Simulation summary

Crystal & Symmetry & System & measured & Theory & Volume [Å³/atom] \\
\hline
BeCd$_{3}$S$_{4}$ (beryllium cadmium sulfide) & P-43m & -0.5% biaxial strain in the (001) plane & - & r²SCAN & 22 \\
BiZrLaO6 & #149 & - & - & r2SCAN+D3(BJ)-ATM & 15 \\
gamma-CuBr & F-43m & at 2 GPa & CuBr (F-43m) at ambient pressure: volume = 23.09 Å³/atom (diffraction) & MACE-MPA-0+D3(BJ) (machine-learned potential) & 21 \\
intermetallic Ti$_{2}$Ru$_{3}$Al & Cmmm & - & - & SevenNet-l3i5 (machine-learned potential) & 14 \\
intermetallic Ta$_{8}$Au & I4/mmm & - & - & HSE06 & 18 \\
MoSi2-type Au2Al & I4/mmm & - & - & SOGGA & 16 \\
SiGe9 & I-4m2 & - & - & MACE-MPA-0 (machine-learned potential) & 23 \\
intermetallic VPd$_{7}$ & Fm-3m & - & - & r²SCAN & 15 \\
LiTi$_{2}$C (lithium titanium carbide) & R3m & - & - & r2SCAN+SOC & 15 \\
Pt$_{2}$Sn$_{2}$S$_{7}$Te & Cm & - & - & PBEsol & 23 \\
Cd$_{2}$KCsSPo$_{2}$ & Cm & +3.6% biaxial strain in the (001) plane & - & HSE06 & 39 \\
intermetallic TaPtCu$_{4}$ & F-43m & - & - & MS1 & 13 \\